First-principles data

Task: estimate the sX-LDA result for InGa5P5Sb (P3m1, #156).
Answer: calculated E_gap 0.25 eV

Task: estimate the DFT (LDA) result for GaB2N2P (I-4m2).
Answer: calculated E_gap 0.93 eV

Q: What does HISS give for TiTaSi2 (P2/m, #10) (keeping the TiTaAl2 lattice)?
A: The calculated E_gap is 0.00 eV.

Task: estimate the sX-LDA result for TiSiC2 (R3m, #160) (+0.5% [0001] uniaxial strain).
Answer: calculated E_gap 1.77 eV

Task: estimate the rSCAN result for ordered AlP0.25As0.75 (R3m, #160) (P = 4 GPa).
Answer: calculated E_gap 1.64 eV

Measurements on unstrained AgAlO2 (Pna21) find a band gap of 2.95 eV (powder).
Task: estimate the HISS+SOC result for β-AgAlO2 (-1.2% biaxial strain parallel to (001)).
Answer: calculated E_gap 3.24 eV

Task: estimate the GW (G₀W₀@r²SCAN) result for Na2SiSeO6 (R3, #146) (+2.25% biaxial strain in (11-20), no Poisson relaxation).
Answer: calculated E_gap 5.64 eV

Q: What does DFT-PBEsol give for TaRh3 (R-3m, #166)?
A: The calculated E_gap is 0.00 eV.